DFT results

At the r2SCAN meta-GGA level, rhodium tin germanide (Rh10SnGe5) [Pm] ((001) plane strained biaxially by -3%) shows a cell length a of 5.370 Å, a b of 3.874 Å, a unit cell dimension c of 10.90 Å, a mass density of 11.07 g/cm3, an average nearest-neighbour interatomic distance of 2.452 Å and a minimum first-shell distance around Sn of 2.565 Å.

According to r2SCAN+rVV10, TiMo3Se2Te6 [P3m1] ((0001) plane strained biaxially by -0.5%) has a cell length a of 3.514 Å, a unit cell dimension c of 27.75 Å, a mass density of 7.043 g/cm3, an average nearest-neighbour interatomic distance of 2.667 Å, a minimum first-shell distance around Ti of 2.529 Å and a longest Ti bond length in the first coordination shell of 2.782 Å.

At the r2SCAN meta-GGA level, ZrPt6Ag intermetallic [P4/mmm] ((001) plane strained biaxially by +1.2%) shows a cell length a of 4.047 Å, a unit cell dimension c of 7.878 Å, a mass density of 17.62 g/cm3, an average nearest-neighbour interatomic distance of 2.819 Å, a minimum first-shell distance around Pt of 2.813 Å and a longest Pt bond length in the first coordination shell of 2.862 Å.

According to DFT (PBEsol), Fe2PtPd3Ir2 intermetallic [Pmmm] has a cell length a of 3.823 Å, a b of 3.850 Å, a unit cell dimension c of 7.525 Å, a mass density of 15.15 g/cm3 and an average nearest-neighbour interatomic distance of 2.681 Å.

At the DFT (PBEsol) level, CrRhNi2 intermetallic [I-4m2] shows a cell length a of 3.575 Å, a unit cell dimension c of 7.202 Å, a mass density of 9.823 g/cm3 and an average nearest-neighbour interatomic distance of 2.528 Å.

According to HSE06 hybrid DFT, MgHg2STe2 [Cm] (under 0.5 GPa pressure) has a cell length a of 14.70 Å, a b of 4.462 Å, a unit cell dimension c of 6.226 Å, a mass density of 6.389 g/cm3, an average nearest-neighbour interatomic distance of 2.603 Å and a minimum first-shell distance around Mg of 2.423 Å.

At the r2SCAN meta-GGA level, cesium lithium vanadium iodide (Cs2LiVI6) [P-3m1] (uniaxial [0001] strain of +3%) shows a cell length a of 8.169 Å, a unit cell dimension c of 7.133 Å, a mass density of 4.371 g/cm3, an average nearest-neighbour interatomic distance of 3.075 Å, a minimum first-shell distance around Cs of 4.086 Å and a longest Cs bond length in the first coordination shell of 4.562 Å.

According to HSE06 hybrid DFT, boron antimonide [P42/mnm] has a cell length a of 6.393 Å, a unit cell dimension c of 3.690 Å, a mass density of 5.838 g/cm3, an average nearest-neighbour interatomic distance of 2.245 Å, a minimum first-shell distance around Sb of 2.245 Å and a longest Sb bond length in the first coordination shell of 2.293 Å.

According to rev-vdW-DF2, Ge5Te6 [R-3m] has a cell length a of 4.110 Å, a unit cell dimension c of 61.69 Å, a mass density of 6.232 g/cm3 and an average nearest-neighbour interatomic distance of 2.867 Å.

According to r2SCAN+D3(BJ), As4SeO7 [P-1] has a cell length a of 6.814 Å, a b of 7.322 Å, a unit cell dimension c of 8.559 Å, a mass density of 4.027 g/cm3 and an average nearest-neighbour interatomic distance of 1.768 Å.

At the r2SCAN meta-GGA level, lithium uranium oxide (Li4UO5) [I4/m] ((001) plane strained biaxially by +0.75%) shows a cell length a of 6.740 Å, a unit cell dimension c of 4.422 Å, a mass density of 5.717 g/cm3, an average nearest-neighbour interatomic distance of 2.036 Å, a minimum first-shell distance around U of 2.022 Å and a longest U bond length in the first coordination shell of 2.211 Å. In experiments on unstrained Li4UO5 (tetragonal, I4/m), a = 6.721, c = 4.451 Å.

According to HSE06 hybrid DFT, LuAgO2 [P63/mmc] has a cell length a of 3.435 Å, a unit cell dimension c of 12.45 Å, a mass density of 8.215 g/cm3, an average nearest-neighbour interatomic distance of 2.110 Å, a minimum first-shell distance around Lu of 2.243 Å and a longest Lu bond length in the first coordination shell of 2.243 Å.

At the r2SCAN meta-GGA level, Ta2AlC MAX phase [P63/mmc] (under 15 GPa pressure) shows a cell length a of 3.012 Å, a unit cell dimension c of 13.63 Å, a mass density of 12.43 g/cm3, an average nearest-neighbour interatomic distance of 2.301 Å, a minimum first-shell distance around C of 2.146 Å and a longest C bond length in the first coordination shell of 2.146 Å. In experiments on Ta2AlC (MAX phase, P63/mmc) at ambient pressure, a = 3.07, c = 13.8 Å. In experiments on Ta2AlC (P63/mmc) at ambient pressure, the density is 11.46 g/cm³.

According to r2SCAN meta-GGA, manganese platinum oxide (MnPt3O6) [Cmmm] (remark: not the ground state) has a cell length a of 7.142 Å, a b of 10.02 Å, a unit cell dimension c of 3.187 Å, a mass density of 10.72 g/cm3 and an average nearest-neighbour interatomic distance of 2.023 Å.

According to HSE06+D3, hafnium titanium tin sulfide (HfTiSnS6) [R-3] (uniaxial [11-20] strain of +1.5%) has a cell length a of 6.181 Å, a unit cell dimension c of 36.07 Å, a mass density of 4.446 g/cm3, an average nearest-neighbour interatomic distance of 2.489 Å, a minimum first-shell distance around S of 2.427 Å and a longest S bond length in the first coordination shell of 2.580 Å.

At the r2SCAN meta-GGA level, Pd4Au2Ag3 [C2/m] shows a cell length a of 8.801 Å, a b of 4.084 Å, a unit cell dimension c of 8.454 Å, a mass density of 13.02 g/cm3, an average nearest-neighbour interatomic distance of 2.805 Å and a lattice angle β of the conventional cell of 106.3 °.

At the DFT (PBEsol) level, FePtPdNi intermetallic [Pmm2] ((100) plane strained biaxially by -1.2%) shows a cell length a of 3.821 Å, a b of 3.729 Å, a unit cell dimension c of 10.90 Å, a mass density of 13.35 g/cm3, an average nearest-neighbour interatomic distance of 2.571 Å and a minimum first-shell distance around Ni of 2.517 Å.

According to HSE06 hybrid DFT, K3Na2AuO2Te [P-4m2] ((001) plane strained biaxially by -2%) has a cell length a of 5.032 Å, a unit cell dimension c of 9.318 Å, a mass density of 3.658 g/cm3, an average nearest-neighbour interatomic distance of 2.465 Å, a minimum first-shell distance around O of 1.996 Å and a longest O bond length in the first coordination shell of 1.996 Å.

At the r2SCAN meta-GGA level, ZnAuAg3 intermetallic [P1] (remark: doubtful: the k-mesh, or the interpolation on it, may be too coarse) shows a cell length a of 6.342 Å and a unit cell dimension c of 7.525 Å.

At the rVV10 level, C8H14O4 [P1] ((010) plane strained biaxially by +1%) shows a cell length a of 5.641 Å, a b of 6.101 Å, a unit cell dimension c of 6.569 Å, a mass density of 1.366 g/cm3, an average nearest-neighbour interatomic distance of 1.104 Å and a minimum first-shell distance around C of 1.098 Å.

At the r2SCAN meta-GGA level, cobalt silicide (Co3Si) [P63/mmc] (uniaxial [0001] strain of +3%) shows a cell length a of 4.861 Å, a unit cell dimension c of 4.026 Å, a mass density of 8.258 g/cm3, an average nearest-neighbour interatomic distance of 2.425 Å, a minimum first-shell distance around Si of 2.431 Å and a longest Si bond length in the first coordination shell of 2.456 Å. Experiment gives unstrained Co3Si (P63/mmc) a = 4.98, c = 4.07 Å (powder).

At the r2SCAN meta-GGA level, RuCu3Al4 intermetallic [P4/mmm] shows a cell length a of 4.178 Å, a unit cell dimension c of 5.947 Å, a mass density of 6.393 g/cm3 and an average nearest-neighbour interatomic distance of 2.562 Å.

At the r2SCAN meta-GGA level, Cd2ZnS2Te [P3m1] (uniaxial [1-100] strain of -0.75%) shows a cell length a of 4.164 Å, a unit cell dimension c of 10.48 Å, a mass density of 5.059 g/cm3, an average nearest-neighbour interatomic distance of 2.528 Å, a minimum first-shell distance around S of 2.477 Å and a longest S bond length in the first coordination shell of 2.557 Å.

At the HSE06+D3 level, C5BCl2MnO5 [Fdd2] (under 3 GPa pressure) shows a cell length a of 6.317 Å, a b of 22.60 Å, a unit cell dimension c of 11.47 Å, a mass density of 2.246 g/cm3, an average nearest-neighbour interatomic distance of 1.320 Å and a minimum first-shell distance around O of 1.140 Å. In the lab, C5BCl2MnO5 (Fdd2) shows a = 6.776, b = 23.778, c = 12.024 Å (173 K, diffraction, on the paper's own axes).